Calculated properties

formula & symmetry & system & theory & remark & result & lab value \\
\hline
tetragonal Ba2Fe2OSe2Cl2 & I4/mmm, #139 & - & r2SCAN & - & formation enthalpy -1.72 eV per atom & - \\
triclinic C7H9NO2Se & P1, #1 & - & HSE06+D3 & - & unit cell dimension a 5.170 angstrom; lattice parameter b 8.330 angstrom; c-axis length 9.889 angstrom; D_calc 1.817 g/cm³; avg. NN distance rNN 1.186 angstrom; minimum first-shell distance around N 1.022 angstrom & - \\
monoclinic C7H5P & Pc, #7 & at 0.5 GPa & r²SCAN+D3(BJ) & - & cell volume per atom 11.3 Å3/atom & - \\
trigonal Pd2AuCuSn4 & P-3m1, #164 & with the lattice vectors of Co2AuCuSn4 & LDA (VWN) & - & DOS near EF (about ±0.2 eV) 0.351 states/eV per atom & - \\
orthorhombic Ni8GaGe2 & Immm, #71 & - & r2SCAN & - & DOS near EF (about ±0.4 eV) 0.728 states/eV per atom; shear modulus (VRH average) 72.67 GPa; Hill Young's modulus EH 193.3 GPa; Poisson's ratio (Hill) 0.330; longitudinal sound speed in the polycrystalline material 5.666 km/s; polycrystalline transverse sound velocity 2.853 km/s & - \\
tetragonal NiPdAuZn3 & I4/mmm, #139 & under biaxial strain of +1.5% in the (110) plane, other dimensions fixed & r2SCAN & - & DOS near EF (about ±0.4 eV) 0.316 states/eV per atom; elastic strain energy 5.926 meV/atom; avg. in-plane stress (+ = tension) 4.506 GPa & - \\
rhombohedral Mg2ScTaO6 & R3, #146 & - & PBEsol & - & orientationally averaged effective hole mass (harmonic average) 2.087 mₑ; shear modulus (VRH average) 88.83 GPa; Hill Young's modulus EH 226.9 GPa; elastic constant C11 301.9 GPa; elastic constant C12 126.6 GPa & - \\
Ca3LaTe4 & Cmmm & - & vdW-DF2 & doubtful: it includes the strain energy of another functional's geometry & formation enthalpy -1.68 eV per atom & - \\
cubic ordered Sn0.375Ge0.625 & P-43m, #215 & - & r2SCAN & - & lowest Γ-point phonon frequency excluding acoustic modes (imaginary reported as negative) 63.02 cm⁻¹ & - \\
rhombohedral Zr5B4 & R-3m, #166 & - & GAM & - & DOS near EF (about ±0.2 eV) 0.602 states/eV per atom & - \\
tetragonal Ni6CuAgGa4 & I4/mmm, #139 & - & HSE06 & - & formation enthalpy -0.26 eV per atom & - \\
Fe3Si & Fm-3m & +1.2% uniaxial strain along [001] & LDA & - & DOS near EF (about ±0.2 eV) 1.117 states/eV per atom; Fermi-surface average of vF 1.628 10⁵ m/s; spin polarization near EF 37.68 %; maximum site-projected spin moment 2.333 μ_B & unstrained Fe3Si (Fm-3m): ordered moment = 2.4 μB (for Fe) \\
orthorhombic MnB & Cmcm, #63 & +0.8% isotropic strain within the (010) plane & LDA & doubtful: the pseudopotential, basis or grid may have caused an error & net spin moment 0.90 μB per atom & unstrained MnB (Cmcm): saturation moment per atom = 0.77 μB (10 K, vibrating-sample magnetometry) \\
monoclinic Y3ScPt4Ag4 & Cm, #8 & +3.6% [100] uniaxial strain, lateral dimensions fixed & r²SCAN+SOC & - & DOS near EF (about ±0.4 eV) 0.449 states/eV per atom & - \\
Y5ScSb6 & C2/m & -1.5% biaxial strain in the (001) plane & r2SCAN & - & cell volume per atom 28.7 Å3/atom & - \\
cubic CH4 & I-43m, #217 & at 1.5 GPa & HSE06+D3 & - & theoretical bandgap 9.79 eV & - \\